Simulation summary

Sr2MnO4 in I4/mmm, +0.8% biaxial strain in the (001) plane
functional: GGA-PBE
calculated E$_{gap}$: 0.49 eV

trigonal Y$_{2}$AlN$_{3}$ in No. 164, pressure: 8 GPa
functional: HSE06@PBE
calculated E$_{gap}$: 1.46 eV

tetragonal ordered Hf$_{0.5}$Zr$_{0.5}$O$_{2}$ in No. 123, pressure: 8 GPa
functional: PW91
calculated E$_{gap}$: 3.37 eV

tetragonal ordered PbW$_{0.5}$Mo$_{0.5}$O$_{4}$ in No. 82, under biaxial strain of +1.5% in the (100) plane
functional: GGA-PBE
calculated E$_{gap}$: 3.02 eV

AlVRe2 in F-43m
functional: rSCAN
calculated E$_{gap}$: 0.00 eV

trigonal InGa$_{4}$AlN$_{6}$ in No. 156
functional: HSE06@PBE
calculated E$_{gap}$: 2.02 eV

trigonal ordered W$_{0.5}$Mo$_{0.5}$SeS in No. 156
functional: HSE06+D3(BJ)
calculated E$_{gap}$: 1.21 eV
expt.: W0.5Mo0.5SeS (alloy, P63/mmc): optical gap 1.74 eV (nanostructure, UV-Vis absorbance)

orthorhombic Hf$_{2}$ZrVO$_{8}$ in No. 65, under biaxial strain of -1.2% in the (001) plane
functional: PBEsol+U
calculated E$_{gap}$: 1.45 eV

lisitsynite (KBSi$_{2}$O$_{6}$)
functional: r²SCAN
calculated E$_{gap}$: 6.19 eV

trigonal ZrSiC$_{2}$ in No. 156
functional: SCAN
calculated E$_{gap}$: 1.12 eV

orthorhombic ordered Ge$_{0.5}$Si$_{0.5}$O$_{2}$ in No. 69, pressure: 16 GPa
functional: HSE06@PBE
calculated E$_{gap}$: 6.60 eV

orthorhombic HfTi$_{2}$NbSi$_{4}$ in No. 47
functional: DFT-LDA
calculated E$_{gap}$: 0.00 eV

monoclinic silica in No. 9, -3% [100] uniaxial strain
functional: HSE06@PBE
calculated E$_{gap}$: 7.40 eV
expt.: unstrained SiO2 (amorphous, fused silica): band gap 8.7 eV

beta-chromium phosphate, biaxially strained by +3% in the (001) plane, cell otherwise fixed
functional: rSCAN
remark: not the ground state
calculated E$_{gap}$: 1.49 eV

CuPt-ordered In$_{0.5}$Ga$_{0.5}$Sb in No. 160, under biaxial strain of -0.75% in the (0001) plane
functional: mBJ
calculated E$_{gap}$: 0.00 eV
expt.: unstrained In0.5Ga0.5Sb (alloy, F-43m): band gap 0.43 eV

tetragonal Cs$_{2}$BaSnBr$_{2}$Cl$_{4}$ in No. 139
functional: HSE06@PBE
calculated E$_{gap}$: 4.05 eV

stannite Cu$_{2}$CdSiTe$_{4}$, +2.4% [110] uniaxial strain
functional: rSCAN
calculated E$_{gap}$: 0.54 eV

cubic Ge$_{5}$HfN$_{8}$ in No. 216
functional: HSE06@PBE
calculated E$_{gap}$: 2.54 eV

Na2SeO4 in Fddd
functional: GGA-PBE
calculated E$_{gap}$: 3.41 eV

orthorhombic titanium orthosilicate in No. 22
functional: HSE
calculated E$_{gap}$: 5.34 eV

SnS2 in P42/nmc
functional: GW (G₀W₀@PBE)
calculated E$_{gap}$: 1.76 eV
expt.: SnS2 (P-3m1): band gap 2.2 eV (n-type)

Al4TeSe2S in P3m1, -0.75% biaxial strain in the (0001) plane
functional: SCAN
calculated E$_{gap}$: 0.84 eV

monoclinic ordered GeS$_{0.25}$Se$_{0.75}$ in No. 6, +0.5% [001] uniaxial strain
functional: DFT-LDA
calculated E$_{gap}$: 0.67 eV
expt.: GeS0.25Se0.75 (alloy, Pnma): band gap 1.27 eV (nanostructure, diffuse reflectance)

In4PAsSb2 in I-4
functional: WC
calculated E$_{gap}$: 0.00 eV